First-principles data

Crystal & Space group & Case & Functional & Remark & Result & measured \\
\hline
Hf-Rh compound HfRh & #221 & - & r2SCAN & the lattice has imaginary phonons at 295 K in one or more functionals & a 3.254 Å & a = 3.227 Å (diffraction) \\
rock-salt MgO with 4 Be for Mg in 16 formula units & - & one quasi-random cell, (111) film at +1% biaxial strain, space group P1, pseudocubic axes a ≤ b ≤ c & LDA & not checked against measurements; for one orientation of the dopants & a 4.137 Å; b-axis length 4.141 Å; c-axis lattice constant 4.165 Å; formula unit volume V$_{fu}$ 17.82 Å^3; max. cell-angle deviation from 90° 1.9 deg & - \\
layered hexagonal (held flat) AlN with Sc on 25% of the cation sites & - & clamped to the wurtzite phase's (0001) plane at -3% biaxial strain, one quasi-random Al36Sc12N48 cell & PBEsol & not checked against measurements & lattice constant a 3.130 Å; c-axis lattice parameter 4.603 Å & - \\
perovskite SrTiO$_3$ supercell of 4 formula units with 1 Ti vacancy and 2 O vacancies & - & most stable configuration found, fully relaxed, P1 symmetry, pseudocubic a ≤ b ≤ c & r²SCAN+rVV10 & not checked against measurements & a 3.824 Å; b-axis length 3.866 Å; c-axis lattice constant 4.044 Å; formula unit volume V$_{fu}$ 59.66 Å^3; average M–X–M angle between connected octahedra 166.6 deg; max. cell-angle deviation from 90° 3.8 deg & - \\
NaCl-type GaN with 4.17% Ca and 4.17% Ti substitution on the cation sublattice & - & zero pressure, one Ga$_{44}$Ca$_2$Ti$_2$N$_{48}$ SQS & PBEsol & not checked against measurements & lattice constant a 4.251 Å & - \\
zinc blende Ga0.75Sc0.25N with Al on 50% of the cation sites & - & stress-free, one quasi-random Al24Sc12Ga12N48 cell & r2SCAN & - & lattice constant a 4.528 Å & - \\
In-doped AlN in the planar-constrained layered hexagonal phase (8.33% cation substitution, dopants sequentially filling neighboring (0001) planes) & - & no applied stress or strain, modeled with an Al$_{44}$In$_4$N$_{48}$ cell & LDA & not checked against measurements & lattice constant a 3.312 Å; c-axis lattice parameter 4.199 Å & - \\
Zr-substituted wurtzite AlN (cation-site fraction 6.25%) with compensating cation vacancies (cation-site fraction 2.08%) & - & (0001) growth plane, +3% biaxial strain, disorder represented by a single quasi-random Al$_{44}$Zr$_3$N$_{48}$ supercell & r2SCAN & not checked against measurements & lattice constant a 3.247 Å; c-axis lattice parameter 4.853 Å & - \\
tetragonal LaC$_2$ & #139 & - & PBEsol & - & a 3.892 Å; c-axis lattice parameter 6.530 Å & a = 3.94, c = 6.572 Å (body-centred tetragonal) \\
anion-doped polar o-Hf$_{0.5}$Zr$_{0.5}$O$_2$ with 3.12% of the anion sites occupied by N and 1.56% of the O sites vacant as charge compensation & - & (001) growth plane, 0% biaxial strain, disorder represented by a single quasi-random Hf$_{16}$Zr$_{16}$O$_{61}$N$_2$ supercell & r²SCAN+rVV10 & not checked against measurements & lattice constant a 5.247 Å; b-axis lattice constant 5.042 Å; c-axis lattice parameter 5.082 Å & - \\
layered hexagonal GaN co-doped with 12.5 cat% Mg and 12.5 cat% Ti, held flat & - & zero pressure, one Ga$_{36}$Mg$_6$Ti$_6$N$_{48}$ SQS & PBEsol & not checked against measurements & lattice constant a 3.363 Å; c-axis lattice parameter 4.574 Å & - \\
Cd-alloyed SrTiO$_3$ perovskite with 1 Cd on the Sr sublattice per 8 formula units & - & P$\bar{4}$m2, cell relaxed at zero pressure, pseudocubic frame with a ≤ b ≤ c & LDA & not checked against measurements & a 3.836 Å; b-axis length 3.836 Å; c-axis lattice constant 3.851 Å; formula unit volume V$_{fu}$ 56.67 Å^3; average M–X–M angle between connected octahedra 164.1 deg & - \\
(Sc, P) co-doped rutile TiO$_2$ with 1 Sc and 1 P on Ti sites in 8 formula units & - & lowest-energy arrangement identified, zero stress, space group Cm (No. 8), axes of the ideal rutile cell with a ≤ b & LDA & not checked against measurements & a 4.553 Å; b-axis length 4.553 Å; c-axis lattice constant 2.916 Å; formula unit volume V$_{fu}$ 30.22 Å^3; max. cell-angle deviation from 90° 1.8 deg & - \\
wurtzite AlN with Y on 16.7% of the cation sites, with the dopants filling adjacent basal planes in turn & - & stress-free, Al40Y8N48 cell & r²SCAN+rVV10 & not checked against measurements & lattice constant a 3.205 Å; c-axis lattice parameter 5.171 Å & - \\
wurtzite GaN containing 16.7 at.% lanthanum relative to total cations & - & (0001) growth plane, +2% biaxial strain, disorder represented by a single quasi-random Ga$_{40}$La$_8$N$_{48}$ supercell & r2SCAN & not checked against measurements & lattice constant a 3.388 Å; c-axis lattice parameter 5.271 Å & - \\
polar orthorhombic (Pca21) ZrO2 with Lu on 6.25% of the cation sites and compensating vacancies on 1.56% of the O sites & - & (111) film at +2% biaxial strain, one quasi-random Zr30Lu2O63 cell & r²SCAN+rVV10 & not checked against measurements & lattice constant a 5.314 Å; b-axis lattice constant 5.112 Å; c-axis lattice parameter 5.140 Å & - \\
wurtzite Ga$_{0.75}$Sc$_{0.25}$N containing 8.33 at.% aluminum relative to total cations & - & zero pressure, one Ga$_{32}$Sc$_{12}$Al$_4$N$_{48}$ SQS & PBEsol & - & lattice constant a 3.264 Å; c-axis lattice parameter 5.175 Å & - \\
wurtzite GaN with B on 16.7% of the cation sites & - & (0001) film at -1% biaxial strain, one quasi-random Ga40B8N48 cell & LDA & not checked against measurements & lattice constant a 3.018 Å; c-axis lattice parameter 5.024 Å & - \\
Al-doped polar orthorhombic (Pca2_1) Hf$_{0.5}$Zr$_{0.5}$O$_2$ with Al on 6.25% of cation sites, compensating vacancies on 1.56% and uncompensated vacancies on 1.56% of the O sites & - & zero pressure, one Hf$_{15}$Zr$_{15}$Al$_2$O$_{62}$ SQS & PBEsol & not checked against measurements & lattice constant a 5.221 Å; b-axis lattice constant 5.008 Å; c-axis lattice parameter 5.032 Å & - \\
anatase TiO2 with 1 Al for Ti and 1 Cl for O in 8 formula units & - & lowest arrangement found, stress-free, space group P1, the ideal anatase cell's axes a ≤ b & LDA & not checked against measurements & a 3.717 Å; b-axis length 3.846 Å; c-axis lattice constant 9.419 Å; formula unit volume V$_{fu}$ 33.66 Å^3; max. cell-angle deviation from 90° 0.4 deg & - \\
Sr-Pt compound SrPt$_2$ & #227 & - & r2SCAN & - & a 7.820 Å & a = 7.742 Å (Cu2Mg type (C15), X-ray diffraction) \\
zincblende Al$_{0.67}$Sc$_{0.33}$N with 2.08% of the cations replaced by Be and 2.08% of the anions by O & - & zero pressure, one Al$_{31}$Sc$_{16}$BeN$_{47}$O SQS & LDA & not checked against measurements & lattice constant a 4.489 Å & - \\
scandium germanide (ScGe$_2$) & #63 & - & RPBE & - & a 3.9515 Å; cell length b 15.087 Å; c-axis lattice parameter 3.8572 Å & - \\
Sc-substituted GaN in the layered hexagonal phase, kept flat, with Sc at 25% cation-site occupancy & - & on a wurtzite-phase (0001) template at -2% epitaxial strain, single quasirandom Ga$_{36}$Sc$_{12}$N$_{48}$ supercell & PBEsol & not checked against measurements & lattice constant a 3.203 Å; c-axis lattice parameter 5.153 Å & - \\
Hf-alloyed SrTiO$_3$ perovskite with 1 Hf on the Ti sublattice per 4 formula units & - & coherently strained (110) film, biaxial ε$_∥$ = -2%, P1 symmetry, referred to pseudocubic axes with b ≥ a & LDA & not checked against measurements; for one orientation of the dopants & a 3.885 Å; b-axis length 3.908 Å; c-axis lattice constant 3.825 Å; formula unit volume V$_{fu}$ 58.03 Å^3; average M–X–M angle between connected octahedra 163.8 deg; max. cell-angle deviation from 90° 2.1 deg & - \\
Y-substituted GaN in the layered hexagonal phase, kept flat, with Y at 16.7% cation-site occupancy & - & on a wurtzite-phase (0001) template at -1% epitaxial strain, single quasirandom Ga$_{40}$Y$_8$N$_{48}$ supercell & PBEsol & not checked against measurements & lattice constant a 3.254 Å; c-axis lattice parameter 5.299 Å & - \\
(La, N) co-substituted perovskite SrTiO$_3$ (1 La on Sr sites and 1 N on O sites per 8 formula units) & - & most stable configuration found, fully relaxed, C2 symmetry, pseudocubic a ≤ b ≤ c & LDA & not checked against measurements & a 3.841 Å; b-axis length 3.841 Å; c-axis lattice constant 3.893 Å; formula unit volume V$_{fu}$ 57.43 Å^3; average M–X–M angle between connected octahedra 168.7 deg; max. cell-angle deviation from 90° 0.1 deg & - \\
polar orthorhombic (Pca21) ZrO2 with Ga on 12.5% of the cation sites and compensating vacancies on 3.12% of the O sites & - & (111) film at +2% biaxial strain, one quasi-random Zr28Ga4O62 cell & r2SCAN & not checked against measurements; the polar phase is strongly distorted & lattice constant a 5.314 Å; b-axis lattice constant 5.069 Å; c-axis lattice parameter 5.147 Å & - \\
sphalerite-type AlN with Mg and Ti occupying 25% and 25% of the cation sublattice, respectively & - & zero pressure, one Al$_{24}$Mg$_{12}$Ti$_{12}$N$_{48}$ SQS & r²SCAN+rVV10 & not checked against measurements & lattice constant a 4.500 Å & - \\
layered hexagonal (held flat) GaN with La on 8.33% of the cation sites & - & stress-free, one quasi-random Ga44La4N48 cell & PBEsol & not checked against measurements & lattice constant a 3.387 Å; c-axis lattice parameter 4.798 Å & - \\
the 180° domain wall on (21-30) in wurtzite Al0.167Ga0.833N & - & an IDB* with a kink every 2½ cells, whose step moves those kinks, one random arrangement of 216 sites & r²SCAN+rVV10 & - & unit-cell parameter a in the single-domain state 3.164 Å; unit-cell edge c of a single domain 5.145 Å & - \\
Ga$_{0.75}$Sc$_{0.25}$N in the NaCl (B1) structure containing 8.33% lutetium on the metal sites & - & zero pressure, one Ga$_{32}$Sc$_{12}$Lu$_4$N$_{48}$ SQS & LDA & not checked against measurements & lattice constant a 4.302 Å & - \\